DFT (PBE) run on AsTaO4 (Cmmm, orthorhombic) finished: cell volume per atom = 12.4 Å3/atom
DFT (PBEsol) run on Ti2SiGe (Pmmm, orthorhombic), +2.4% (100) biaxial strain finished: cell volume per atom = 15.2 Å3/atom
DFT (PBEsol) run on AlScB2N4 (P1, triclinic), P1 site ordering, fraction of unlike pairs = 67% (remark: doubtful: the cells may differ in a second way, such as a distortion that only some of them made, so their differences needn't come from the stated change) finished: cell volume per atom = 10.8 Å3/atom
SevenNet-l3i5 (machine-learned potential) run on WMoO6 (P4/mmm), at 10 GPa finished: cell volume per atom = 13.7 Å3/atom
MACE-MPA-0 (machine-learned potential) run on Sn3SiGe4 (Cm), -1% biaxial strain in the (001) plane finished: cell volume per atom = 27.1 Å3/atom
DFT (r2SCAN) run on tungsten(VI) sulfide (P6/mmm, hexagonal), external pressure of 8 GPa finished: cell volume per atom = 25.2 Å3/atom
SevenNet-0 (machine-learned potential) run on Al2YLuO6 (P4/mmm, tetragonal) finished: cell volume per atom = 10.1 Å3/atom
PET-MAD-S 1.6+D3(BJ) (machine-learned potential) run on Cd2SeTe (Ima2, orthorhombic) finished: cell volume per atom = 31.4 Å3/atom
DFT (r2SCAN) run on ZnCd2Se3 (I-4m2, tetragonal) finished: cell volume per atom = 26.6 Å3/atom
rigid-ion Morse (force field) run on TiCaSrO4 (I4mm, tetragonal) finished: cell volume per atom = 13.1 Å3/atom
DFT (r2SCAN) run on SnSi3Ge4 (Pmm2, orthorhombic), +2% (001) biaxial strain finished: cell volume per atom = 23.6 Å3/atom
DFT (r2SCAN) run on B2 RuTi (Pm-3m, cubic), under uniaxial strain of -2.4% in the [110] direction finished: cell volume per atom = 14.3 Å3/atom; vs experiment: unstrained RuTi (Pm-3m): volume 14.42 Å³/atom (diffraction)
PET-MAD-S 1.6 (machine-learned potential) run on Sn4InAu3 (P-3m1, trigonal) finished: cell volume per atom = 24.6 Å3/atom
DFT (PBE) run on HfTiO4 (Cmmm) finished: cell volume per atom = 11.7 Å3/atom
DFT (LDA) run on wurtzite AlN (P63mc) finished: cell volume per atom = 10.3 Å3/atom; vs experiment: volume 10.43 Å³/atom (diffraction)
GFN1-xTB (tight binding) run on carbon (R-3m, rhombohedral), +1.2% (0001) biaxial strain finished: cell volume per atom = 8.9 Å3/atom; vs experiment: unstrained C (Fd-3m): volume 5.67 Å³/atom (283 K, diffraction)
PET-OMat-S+D3(BJ) (machine-learned potential) run on Ge3SiO8 (P2/m, monoclinic) finished: cell volume per atom = 9.2 Å3/atom
Vashishta (force field) run on 2H-SiC (P63mc), at 10 GPa finished: cell volume per atom = 9.8 Å3/atom; vs experiment: SiC (P63mc) at ambient pressure: volume 10.34 Å³/atom (diffraction)
DFT (PBE) run on PdK2C2 (P-3m1, trigonal), under uniaxial strain of +2.4% in the [0001] direction finished: cell volume per atom = 24.8 Å3/atom
GFN1-xTB (tight binding) run on Al2GaAs3 (P3m1, trigonal), under uniaxial strain of +0.8% in the [1-100] direction finished: cell volume per atom = 22.5 Å3/atom
MACE-MPA-0 (machine-learned potential) run on cadmium metaarsenate (P-31m, trigonal) finished: cell volume per atom = 11.7 Å3/atom; vs experiment: volume 10.91 Å³/atom (293 K, diffraction)
PBE+U run on Hf2CaSrO6 (P4/mmm, tetragonal) finished: cell volume per atom = 14.0 Å3/atom
MACE-MPA-0 (machine-learned potential) run on Zn2SSe (P3m1, trigonal), -4.5% (0001) biaxial strain finished: cell volume per atom = 20.6 Å3/atom
DFT (PBE) run on In3Cu5O4 (Pm), at 4 GPa finished: cell volume per atom = 14.9 Å3/atom